How well do first-principles methods describe Na2(NH3)8P3H3 (P21/m)?

Volume: calculated: r2SCAN+rVV10 9.42 Å³/atom | expt.: 10.16 Å³/atom (123 K, diffraction)